Simulation summary

r2SCAN predicts that Bi2Ti2O7 (Fd-3m) has a volume per atom of 12 Å³/atom.
r2SCAN gives ScZrF7 (No. 102) a volume per atom of 14 Å³/atom.
r2SCAN gives HfBe2 (P6/mmm) a volume per atom of 13 Å³/atom.
r2SCAN gives LaNiSn2 (No. 63) a volume per atom of 24 Å³/atom.
r²SCAN+rVV10 gives AuThN (P4/nmm) (no spin) a volume per atom of 20 Å³/atom.
r²SCAN+rVV10 predicts that Rh4Hg2B3 (No. 38) has a volume per atom of 13 Å³/atom.
r²SCAN+rVV10 gives ThTe2 (P63/m) a volume per atom of 34 Å³/atom.
r2SCAN gives KVF6 (No. 166) a volume per atom of 14 Å³/atom.
In experiments on K1.5Na0.5SO4 (P-3m1), the volume is 14.59 Å³/atom (diffraction). r2SCAN predicts that ordered K1.5Na0.5SO4 (No. 164) has a volume per atom of 14 Å³/atom.
r2SCAN gives NaLa5H5S4 (No. 160) a volume per atom of 20 Å³/atom.
r2SCAN gives LiGa2Te4 (P-3m1) a volume per atom of 30 Å³/atom.
r²SCAN+rVV10 gives SrAuIn (No. 62) a volume per atom of 26 Å³/atom.